First-principles data

* PbLaFeTiO6 [F-43m]: r2SCAN meta-GGA atomic volume 12.2 Å3/atom
* BaAl2TiO6 [I-42m]: DFT (PBEsol) atomic volume 10.6 Å3/atom
* LaOBiS2 [P4/nmm], under uniaxial strain of +0.75% in the [110] direction: r2SCAN+rVV10 atomic volume 22.8 Å3/atom
* InB3P4 [P-43m], +2.4% uniaxial strain along [111]: CHGNet 0.3.0+D3(BJ) (machine-learned potential) atomic volume 14.1 Å3/atom
* KBiHf2O6 [Pmm2]: DFT (PBE) atomic volume 14.4 Å3/atom
* B4NP2As [Amm2]: GFN1-xTB (tight binding) atomic volume 10.8 Å3/atom
* Ti5Sn3 [P63/mcm]: MACE-MPA-0 (machine-learned potential) atomic volume 19.2 Å3/atom; vs observed: volume 19.13 Å³/atom (diffraction)
* MgCNi3 [Pm-3m], +0.8% uniaxial strain along [001]: DFT (PBE) atomic volume 11.2 Å3/atom